Calculated properties

[DD-RSH-CAM] ZrSSe (Pmn21), neutral Se vacancy (site 2 of 2), 24-atom cell (remark: doubtful: the moment doesn't fit the electron count, so bands are partly filled on this k-mesh): calculated max. energy gap near EF = 0.430 eV, calculated energy separation between the highest filled and lowest empty states = 0.000 eV, total spin moment per cell = 1.5 Bohr magnetons, largest local magnetic moment (spin contribution) = 0.232 Bohr magnetons; vs measured: undoped ZrSSe (alloy, P-3m1): band gap = 1.32 eV (optical absorption)
[HSE06] ZrTi3NbN5 (R3m), neutral Nb-on-Zr antisite, 40-atom cell, from the pure elements (remark: doubtful: it includes the strain energy of another functional's geometry): formation enthalpy = 1.11 eV